First-principles data

[MACE-MPA-0 (machine-learned potential)] trigonal Ca₃SiS [P3m1]: formation energy = -0.82 eV/atom
[rev-vdW-DF2] GeBiGaTe4 [R3m]: density of states within about 0.2 eV of the Fermi level = 0.285 states/eV per atom
[GGA-PBEsol] cubic AlGa₃N₄ [P-43m], (001) biaxial strain, ε = +0.8% (remark: without LO-TO splitting): highest zone-center phonon frequency = 688 cm-1
[GGA-PBE] Mn2SiGe [P21]: net magnetic moment = 0.50 μB/atom; vs experiment: MnSi0.5Ge0.5 (alloy, B20 cubic chiral, P213): saturation moment per atom = 0.5 μB (high-field magnetization)
[r²SCAN] rhombohedral Nb₂Ta₂HfGe₅ [R3m]: formation energy = -0.17 eV/atom
[GGA-PBE] CrB-type WB, [001] axis strained uniaxially by +0.75%: calculated band gap = 0.00 eV; vs experiment: unstrained WB (β, orthorhombic Bf CrB-type, Cmcm): band gap = 0 eV (metallic, no gap)
[PBE+D3(BJ)] hexagonal TaVSe₄ [P-6m2], (0001) biaxial strain, ε = -1.6%: lattice constant a = 3.321 Å, lattice constant c = 12.18 Å, density = 7.820 g/cm³, mean distance to the nearest neighbour = 2.528 Å, shortest distance from Se to its first shell of neighbours = 2.483 Å, longest distance from Se to its first shell of neighbours = 2.574 Å
[GGA-PBEsol] hexagonal Zn₂CuO₃ [P6₃mc] (remark: doubtful): density of states within about 0.4 eV of the Fermi level = 0.494 states/eV per atom
[GGA-PBE] MnP-type PdGe [Pnma]: density of states within about 0.4 eV of the Fermi level = 0.297 states/eV per atom
[GGA-PBE] BeSc3PS4 [P-43m] (remark: without LO-TO splitting): highest zone-center phonon frequency = 629 cm-1
[GGA-PBE] wurtzite AlSb [P6₃mc], (0001) biaxial strain, ε = -3%: calculated band gap = 0.88 eV; vs experiment: unstrained AlSb (zincblende, F-43m): band gap = 1.63 eV
[GGA-PBEsol] CdAs2 [I4122]: calculated band gap = 0.28 eV; vs experiment: band gap = 1.0 eV (approximate value, crystalline)